Formula  Functional  Volume [A^3/atom]  experiment
cinnabar-phase CdTe  DFT (LDA)  29.4  CdTe (F-43m): volume = 34.01 Å³/atom (diffraction)